Simulation summary

formula	space group	functional	result	observed
trigonal sodium lithium molybdenum bromide NaLiMoBr₆	No. 163	HSE	sizes of the largest moments within atomic spheres (Mo) 1.54 μB	-
rhombohedral manganese oxide Mn₂O₃	No. 148	HSE	sizes of the largest moments within atomic spheres (Mn) 4.49 μB	Mn2O3 (Pbca): ordered moment = 3.1 μB (for Mn, 2 K, neutron powder diffraction)
orthorhombic FeNiO₉P₂Zn	No. 62	HSE	sizes of the largest moments within atomic spheres (Fe) 3.87 μB; sizes of the largest moments within atomic spheres (Ni) 1.30 μB; sizes of the largest moments within atomic spheres (O) 0.12 μB	-
Sr2CoIrO6	P-1	HSE	sizes of the largest moments within atomic spheres (Co) 2.66 μB; sizes of the largest moments within atomic spheres (Ir) 1.23 μB; sizes of the largest moments within atomic spheres (O) 0.21 μB	-
Cs2TcP2	Ibam	HSE	sizes of the largest moments within atomic spheres (Tc) 0.28 μB	-
monoclinic strontium cobalt tantalum oxide Sr₃Co₂TaO₉	No. 5	HSE	sizes of the largest moments within atomic spheres (Co) 2.73 μB; sizes of the largest moments within atomic spheres (O) 0.22 μB	-
monoclinic manganese titanium oxide Mn₂TiO₆	No. 12	HSE	sizes of the largest moments within atomic spheres (Mn) 2.69 μB	-
orthorhombic rubidium iron fluoride RbFeF₄	No. 57	HSE	sizes of the largest moments within atomic spheres (Fe) 4.05 μB; sizes of the largest moments within atomic spheres (F) 0.12 μB	-